First-principles data

HSE06 run on Na2LiMoF6 (Fm-3m, cubic) finished: calculated band gap = 3.41 eV
rVV10 run on SnPt2Se6 (P-3m1, trigonal), biaxially strained by +1.5% in the (0001) plane finished: lowest optical phonon at the zone centre (negative if imaginary) = 25.62 cm⁻¹
LDA run on GaAl4P2As3 (I-4m2, tetragonal), uniaxial strain ∥ [110]: -1.5% finished: energy relative to the unstrained cell = 1.241 meV/atom, uniaxial stress, positive in tension = -1.218 GPa
HSE06 run on Pb3GeSn2S2Se4 (Amm2) (remark: doubtful: it includes the strain energy of another functional's geometry) finished: energy of mixing from Pb2SnSSe2 and Ge2SnSSe2 in the I4mm structure = -3.510 meV/atom
HSE06 run on Mg3CdS4 (P-43m), -1.5% uniaxial strain along [001] finished: calculated band gap = 3.73 eV
r2SCAN run on Ti2Rh (I4/mmm, tetragonal) (remark: without LO-TO splitting) finished: highest zone-center phonon frequency = 353 cm-1
PET-OMAD-S (machine-learned potential) run on RuAl7 (Pmmm, orthorhombic) finished: bulk modulus = 103 GPa
PBEsol run on CoPdNi2 (R3m, rhombohedral) finished: net magnetic moment = 0.86 μB/atom
r2SCAN+rVV10 run on Zr2HfNbSe8 (C2/m, monoclinic), biaxially strained by +2% in the (100) plane finished: lowest optical phonon at the zone centre (negative if imaginary) = 58.65 cm⁻¹
PBEsol run on Zr4GeC2S (P-6m2, hexagonal) finished: phonon-limited resistivity at 300 K = 46.6 μΩ cm
WC run on Ni3Sn (P6_3/mmc, hexagonal), biaxially strained by -0.8% in the (10-10) plane finished: density of states within about 0.2 eV of the Fermi level = 0.587 states/eV per atom
HSE06+D3(BJ) run on Sn2S3Te (Pm, monoclinic), using the W2S3Te cell parameters finished: density of states within about 0.2 eV of the Fermi level = 0.255 states/eV per atom
vdW-DF2 run on Pb2Sn2S3Te (Cm, monoclinic) finished: hole mass (harmonic mean over directions) = 0.291 m_e
mBEEF run on In2Al2P3As (R3m, rhombohedral), uniaxial strain ∥ [0001]: -1% finished: volume = 23.4 Å³/atom
LDA run on 4H-silicon carbide, +3% shear deformation between [0001] and [1-100] finished: calculated band gap = 2.02 eV; vs experimental value: unstrained SiC (4H, P63mc): band gap 3.26 eV (below 5 K)
r2SCAN run on Mg6In2N (P4/mmm, tetragonal) (remark: doubtful: the average over energy may be far from the value at the Fermi level itself, and can even change the other way) finished: density of states within about 0.2 eV of the Fermi level = 0.293 states/eV per atom
r2SCAN run on Mg3SeO2 (Cmc2_1, orthorhombic) finished: mean distance from O to its 4 nearest neighbours = 1.985 Å
HSE06 run on HfTa (Fd-3m, cubic), using the HfW cell parameters finished: calculated band gap = 0.00 eV
PBEsol+U run on HfNb2WO10 (P4mm, tetragonal) (remark: doubtful) finished: hole mass (harmonic mean over directions) = 0.602 m_e
r2SCAN run on aluminum diboride (P6/mmm, hexagonal) finished: resistivity times mean free path, ρλ (along c) = 6.825 10⁻¹⁶ Ω m²
PET-OMat-S (machine-learned potential) run on Ti2CuGe (P4/mmm), +1% biaxial strain in the (001) plane, other dimensions held finished: energy relative to the unstrained cell = 2.305 meV/atom, mean in-plane stress, positive in tension = 2.459 GPa
HSE06 run on Al2PSb (P-4m2, tetragonal), +2% biaxial (110) strain at constant perpendicular cell length finished: calculated band gap = 1.21 eV
MS0 run on SrZrNi2 (P4/mmm) finished: volume = 19.7 Å³/atom
HSE06 run on tantalum diphosphide (C2/m, monoclinic) finished: volume = 15.7 Å³/atom
SevenNet-0 (machine-learned potential) run on La3As2Se (C2/m, monoclinic) finished: volume = 29.1 Å³/atom
r2SCAN run on CrHfAs2 (P-3m1), -1% biaxial strain in the (0001) plane finished: volume = 18.3 Å³/atom
r2SCAN run on Hf3Al2B4 (R32), +0.8% uniaxial strain along [1-100] finished: volume = 12.4 Å³/atom
LDA run on CdSiN2 (I-42d, tetragonal), biaxially strained by -1.2% in the (001) plane finished: lowest optical phonon at the zone centre (negative if imaginary) = 129.2 cm⁻¹, mean electronic relative permittivity = 5.679, long-wavelength refractive index (mean over directions) = 2.383, birefringence (extraordinary less ordinary index) = -0.071
PET-OMat-S (machine-learned potential) run on gamma''-NbNi3, uniaxial strain ∥ [110]: +0.5% finished: volume = 12.4 Å³/atom; vs experimental value: unstrained NbNi3 (I4/mmm): volume 12.14 Å³/atom (diffraction)
PBE0 run on BaCa2SeO6 (R-3, rhombohedral), biaxially strained by +1% in the (0001) plane finished: calculated band gap = 5.28 eV
r2SCAN+D3(BJ) run on NaCa2AsO (P4/mmm, tetragonal) finished: mean electron effective mass = 0.25 m_e
HSE06 run on Au5Ag (P-62m) (remark: doubtful: it includes the strain energy of another functional's geometry) finished: formation energy = -0.02 eV/atom